formula  symmetry  case  measured  method  remark  result
Na₂Si₂Se₅  Cmcm  -0.75% biaxial strain in the (100) plane  unstrained Na2Si2Se5 (phase not stated): density 3.44 g/cm³ (orthorhombic, calculated from lattice parameters, X-ray)  PBEsol  -  length of lattice vector a 13.37 angstrom; b-axis lattice constant 13.04 angstrom; lattice parameter c 10.78 angstrom; D_calc 3.513 g/cc; average distance from each atom to its closest neighbor 2.416 angstrom; d_min(Na–first shell) 2.958 angstrom
iron palladium  P3m1  -  -  PBEsol  -  E_f 0.05 eV per atom
cubic spinel cadmium indate  -  -  volume 13.75 Å³/atom (diffraction)  MACE-MPA-0 (machine-learned potential)  -  cell volume per atom 14.5 Å^3/atom
MgCdSe₂  R3m  -  -  SevenNet-0+D3(BJ) (machine-learned potential)  -  incompressibility 49 GPa
AlBN₂  R3m  +1% biaxial strain in the (0001) plane  -  r²SCAN  -  calculated smallest direct gap 4.569 eV
Ti2GaAl  Pmmm  +2% biaxial strain in the (001) plane  -  PBE  -  density of states within about 0.2 eV of the Fermi energy 0.862 states/eV per atom; E(ε) − E(0) 7.792 meV per atom; average in-plane stress (σ_xx + σ_yy)/2 (tensile > 0) 4.136 GPa
cubic PTO  -  started as Pmmm  PbTiO3 (macedonite, P4mm): formation enthalpy -1198.7 kJ/mol, or -2.4847 eV/atom (298.15 K)  PBE  -  E_f -2.29 eV per atom
SrCaZr₂O₆  Imm2  -  -  LDA  -  cell volume per atom 12.9 Å^3/atom
Cd₄SeTe₃  I4̄2m  -  -  PBEsol  -  cell volume per atom 32.3 Å^3/atom
HgZn₃S₂Se₂  P3m1  -  -  PET-OMAD-S (machine-learned potential)  without LO-TO splitting  ω_max(Γ) 312 1/cm
Ni₆GaAl  P4/mmm  -  -  PBEsol  -  magnetic moment 0.18 Bohr magnetons per atom
YCd  Pm3̄m  -  -  WC  doubtful: the average over energy may be far from the value at the Fermi level itself, and can even change the other way  density of states within about 0.2 eV of the Fermi energy 1.142 states/eV per atom
Fe₄O₃S₃  R32  at 5 GPa  -  PBE  not the ground state  length of lattice vector a 5.142 angstrom; lattice parameter c 14.58 angstrom; D_calc 5.486 g/cc; average distance from each atom to its closest neighbor 2.028 angstrom; d_min(O–first shell) 1.964 angstrom; distance from O to its farthest first-shell neighbor 2.052 angstrom
lanthanum(III) chloride  -  2D sheet  -  PW91  -  IP 8.18 eV
zinc blende cadmium telluride  F4̄3m  -  band gap 1.56 eV (bulk)  GW (G0W0@LDA)  -  calculated bandgap energy 1.15 eV
TiCrCSi  R3m  -4.5% uniaxial strain along [0001]  -  rSCAN  -  calculated bandgap energy 0.00 eV
Ga₃AlSb₄  R3m  +2.25% shear strain between [0001] and [1-100]  -  LDA  -  average distance from each atom to its closest neighbor 2.623 angstrom; d_min(Al–first shell) 2.631 angstrom; distance from Al to its farthest first-shell neighbor 2.654 angstrom
Ti₂CoCu  P4/mmm  -  -  MACE-MPA-0 (machine-learned potential)  -  lowest Γ-point phonon frequency excluding acoustic modes (imaginary reported as negative) 57.82 1/cm
RuRh  Pm3̄m  -  -  PBE  doubtful  magnetic moment 0.18 Bohr magnetons per atom
PbSi7C8  P3m1  -2% uniaxial strain along [0001]  -  PBE  -  avg. transverse strain ε_T 0.240 %
Au5Cu3Sn8  P-3m1  -  -  PET-OMat-S (machine-learned potential)  -  elastic modulus C44 28.88 GPa; Poisson's ratio (Voigt–Reuss–Hill average) 0.348; longitudinal wave velocity of the polycrystalline aggregate 3.247 km s⁻¹; polycrystalline shear wave velocity 1.569 km s⁻¹; Debye temperature from elastic constants 186.9 K
GeSb2Te4  I-4m2  -  GeSb2Te4 (layered tetradymite-like, R-3m): formation enthalpy -79.14 kJ/mol (298 K, silver-saturated, extrapolated from 455-505 K, EMF of galvanic cells)  PBEsol  -  E_f -0.01 eV per atom
Fe2Ni  Cmme  -  -  r²SCAN  -  density of states within about 0.2 eV of the Fermi energy 0.734 states/eV per atom; spin polarization around the Fermi energy -63.58 %; max. atomic spin moment m_s 2.731 μ_B
NiSi3P4  I-42m  at 6 GPa  NiSi3P4 (I-42m) at ambient pressure: volume 17.22 Å³/atom (diffraction)  MACE-MPA-0 (machine-learned potential)  -  cell volume per atom 16.5 Å^3/atom